Calculated properties

In₃AlPAs₃ in R3m
functional: r2SCAN meta-GGA
lowest optical phonon at the zone centre (negative if imaginary): 38.87 cm⁻¹

Sc6CoNi3Zn2 in I4mm, +1.6% biaxial strain in the (001) plane
functional: DFT (PBEsol)
lowest optical phonon at the zone centre (negative if imaginary): 71.60 cm⁻¹

YB6 in Pm-3m
functional: DFT-LDA
volume: 9.5 Å³/atom

YRhPtZn in F-43m
functional: HSE06 hybrid DFT
remark: doubtful: the cell is unstable against strain in DFT
elastic constant C11: 114.6 GPa
elastic constant C12: 147.4 GPa
elastic constant C44: 47.36 GPa

ZnSc2Hf in P4/mmm
functional: r2SCAN meta-GGA
volume: 20.9 Å³/atom

MgScCu₂ in Fm-3m, +1% isotropic strain within the (111) plane
functional: DFT-LDA
density of states within about 0.2 eV of the Fermi level: 0.730 states/eV per atom
mean Fermi velocity: 4.675 10⁵ m/s

BaSrSbF in P4/nmm
functional: HSE06 hybrid DFT
calculated band gap: 1.46 eV

Ga₂AlN₃ in I-4m2, -1.5% isotropic strain within the (110) plane
functional: PBEsol+D3(BJ)
volume: 10.8 Å³/atom

zinc-blende CdTe
functional: r2SCAN meta-GGA
volume: 35.3 Å³/atom
lab value: volume 34.01 Å³/atom (diffraction)

Ni₃Sb in I4/mmm
functional: HSE06 hybrid DFT
volume: 12.5 Å³/atom
lab value: Ni3Sb (Pmmn): volume 13.02 Å³/atom (diffraction)

RuGa3 in P42/mnm
functional: HSE06 hybrid DFT
volume: 17.5 Å³/atom
lab value: volume 17.56 Å³/atom (diffraction)

CaTa₂O₆ in P4/mmm
functional: MS2
calculated band gap: 2.26 eV
lab value: CaTa2O6 (phase not stated): band gap 4.0 eV

Ba₃Sb₂O₈ in R-3m, +2.4% isotropic strain within the (0001) plane
functional: r²SCAN+rVV10
volume: 17.8 Å³/atom

Mg₂Pb₄S₅Se in Pmm2
functional: DFT (PBEsol)
calculated band gap: 0.51 eV

Ru2TiMoSi4 in Pm
functional: r2SCAN meta-GGA
density: 6.945 g/cm³
mean distance to the nearest neighbour: 2.403 Å
lattice constant a: 4.671 Å
lattice constant b: 3.970 Å
lattice constant c: 5.910 Å
β of the conventional cell: 90.77 °

MgInGaO₄ in R3m, -3% isotropic strain within the (0001) plane
functional: r2SCAN meta-GGA
energy relative to the unstrained cell: 21.32 meV/atom
mean in-plane stress, positive in tension: -10.02 GPa

PdGeTe in Pmn2₁
functional: DFT (PBEsol)
bulk modulus: 100 GPa

Sr₂Cu₂SiGe in P-6m2
functional: HSE06 hybrid DFT
lowest optical phonon at the zone centre (negative if imaginary): 73.80 cm⁻¹

Pt₃RhCu₂Al₆ in I4mm
functional: PET-OMAD-S (machine-learned potential)
highest zone-centre vibration of the computed cell: 341.0 cm⁻¹

ScAl₄N₅ in I-4m2
functional: PET-MAD-S 1.6+D3(BJ) (machine-learned potential)
shear modulus (Hill average): 92.87 GPa
Young's modulus (Hill average): 239.2 GPa
elastic constant C11: 375.5 GPa
elastic constant C12: 41.05 GPa
elastic constant C13: 145.9 GPa
elastic constant C33: 271.6 GPa

YCuOS in R-3m
functional: HSE06 hybrid DFT
mean electron mass: 0.38 m_e

K₂Li₂SeTe in P4mm
functional: mBEEF
remark: doubtful
hole mass (harmonic mean over directions): 0.872 m_e

CaPbCl2I2 in P-1
functional: r²SCAN+rVV10
transverse speed of sound in a polycrystal: 1.064 km/s
elastic Debye temperature: 108.1 K

thortveitite (Sc2Si2O7) in C2/m, -0.5% uniaxial strain along [001]
functional: DFT (PBEsol)
energy relative to the unstrained cell: 0.149 meV/atom
uniaxial stress, positive in tension: -0.830 GPa

Zn₄S₂SeTe in Pm, under uniaxial strain of -1.6% in the [100] direction
functional: HSE06 hybrid DFT
calculated band gap: 2.04 eV

BaBiAsB2O7 in R3
functional: MS-PBEl
hole mass (harmonic mean over directions): 1.772 m_e

Zr₂NbNi₂ in Immm
functional: DFT (PBEsol)
density of states within about 0.2 eV of the Fermi level: 1.175 states/eV per atom
shear modulus (Hill average): 27.25 GPa
Young's modulus (Hill average): 77.20 GPa
Poisson's ratio (Hill average): 0.416
longitudinal speed of sound in a polycrystal: 4.950 km/s
transverse speed of sound in a polycrystal: 1.873 km/s

MnCo5Sb in P4/mmm
functional: DFT-LDA
remark: doubtful: the cells may be in different spin or electronic states, so their differences needn't come from the stated change
net moment: 0.06 μB/atom

SrRhCoAs2 in I-4m2
functional: r2SCAN meta-GGA
density of states within about 0.4 eV of the Fermi level: 0.710 states/eV per atom

LiBa₂NS in P4/mmm
functional: PET-OMat-S (machine-learned potential)
volume: 24.7 Å³/atom

KNa₂Au₃SbAs in R3m
functional: DFT-LDA
energy of formation: -0.40 eV/atom

Cs₄AgI₃ in Cmmm, at 4 gigapascals
functional: DFT (PBEsol)
remark: without LO-TO splitting
top optical phonon: 120 cm-1